Within r2SCAN, a (010)-oriented surface of Ga3BNAs3 (Cm) (slab thickness = 3.7 Å) is found to have an electron affinity (EA) of 3.5 eV.
A (10-11)-oriented surface of Li2CaAg2P2 (R-3m) (slab thickness = 10.9 Å) was studied in r²SCAN+D4+SOC, where its electron affinity (EA) equals 3.1 eV.
Within r²SCAN+D3(BJ), a nanosheet of ZrTi2Sn2Se10 (C2/m) (1 layer thick) is found to have an electron affinity (EA) of 5.4 eV.
The (11-20) surface of LaCoPoO6 (P312) (10.4 Å film) was studied in r2SCAN, where its electron affinity (EA) equals 5.6 eV.
The (001) surface of Sr2SiF8 (C2/m) (4.4 Å film) was studied in r2SCAN, where its electron affinity (EA) equals 1.0 eV.
A (11-20)-oriented surface of Zn4SSe2Te (R3m) (slab thickness = 6.0 Å) was studied in rev-vdW-DF2, where its electron affinity (EA) equals 3.9 eV.
Within HISS, a nanosheet of GeS (P6_3mc) (number of layers: 2) (remark: doubtful) is found to have an electron affinity (EA) of 5.1 eV. Experiment gives GeS (Pnma) an electron affinity of 4.11 eV (photoemission ionisation energy minus band gap).
Within HSE06+D3(BJ), a nanosheet of Hf2SnS5Se (Cm) (1 layer thick) is found to have an electron affinity (EA) of 5.3 eV.
A (11-20) film of In4P3As (about 10 Å thick ({110} on the underlying cubic axes), with Sb for the outermost As) was studied in HSE06, where its electron affinity (EA) equals 3.9 eV.
A (0001)-oriented surface of Mg3BN3 (P6_3/m) (slab thickness = 6.7 Å) was studied in PBEsol+D3(BJ), where its electron affinity (EA) equals 2.8 eV.
Within sX-LDA, a nanosheet of H2HgNCl (Pmma) (number of layers: 2) is found to have an electron affinity (EA) of 6.6 eV.
A nanosheet of Hf2ZrS3Se3 (P31m) (number of layers: 3) was studied in mTASK (remark: doubtful), where its electron affinity (EA) equals 4.7 eV.
Within WC, a slab cut parallel to the (10-11) plane of Na2Li2PbSb2 (≈8-Å-thick layer, indices in the ordered crystal's lattice basis) is found to have an electron affinity (EA) of 3.0 eV.
A (110)-oriented surface of MgZnS2 (I-42d) (slab thickness = 3.9 Å) was studied in HISS, where its electron affinity (EA) equals 2.8 eV.
Within r2SCAN, a (100)-oriented surface of InGa3Al2As6 (C2) (slab thickness = 18.2 Å) is found to have an electron affinity (EA) of 4.1 eV.
A (100)-oriented surface of InAlPAs (Pmn2_1) (slab thickness = 10.2 Å) was studied in HSE06@PBE, where its electron affinity (EA) equals 4.0 eV.
A (11-20)-oriented surface of InGa3N2As2 (P3m1) (slab thickness = 5.4 Å) was studied in TM, where its electron affinity (EA) equals 4.4 eV.
A nanosheet of Hf4ZrSe8Te2 was studied in MS1, where its electron affinity (EA) equals 4.9 eV.
Within HISS, the (100) surface of In4PAs3 (Pmn21) (10.7 Å film) is found to have an electron affinity (EA) of 3.9 eV.
A (11-20)-oriented surface of InGaAl3P5 (R3m) (slab thickness = 5.9 Å) was studied in r2SCAN, where its electron affinity (EA) equals 4.9 eV.
A (001)-oriented surface of Cu2HfSSe2 (C2/m) (slab thickness = 19.9 Å) was studied in PBEsol, where its electron affinity (EA) equals 4.0 eV.
Within MS-PBEl, a nanosheet of HfZrTi2Se8 (C2/m) (1 layer thick) is found to have an electron affinity (EA) of 5.2 eV.
Within HISS, a (010)-oriented surface of AgCdInS3 (Cm) (slab thickness = 8.1 Å) is found to have an electron affinity (EA) of 4.1 eV.
Within HSE06, a (010)-oriented surface of FrAgS (Cmcm) (slab thickness = 13.7 Å) is found to have an electron affinity (EA) of 1.9 eV.